First-principles data

In experiments on unstrained MgCr2O4 (I41/amd), the volume is 10.31 Å³/atom (diffraction).
Task: estimate the r2SCAN meta-GGA result for MgCr₂O₄ (magnesium chromite) (space group I4₁/amd, #141) (biaxial ε_∥ = +1%, (001) plane).
Answer: V/N 10.4 Å³ per atom

Task: estimate the SevenNet-0 (machine-learned potential) result for RuCo₂PtSi₈ (ruthenium cobalt platinum silicide) (space group R3m, #160) (biaxial ε_∥ = -1%, (0001) plane).
Answer: V/N 14.1 Å³ per atom

Q: What does MACE-MPA-0 (machine-learned potential) give for MoCo intermetallic (space group P4/mmm, #123)?
A: The V/N is 13.4 Å³ per atom.

Q: What does DFT (PBE) give for KZn₂Ga₂ intermetallic (space group P4/nmm, #129)?
A: The V/N is 22.2 Å³ per atom.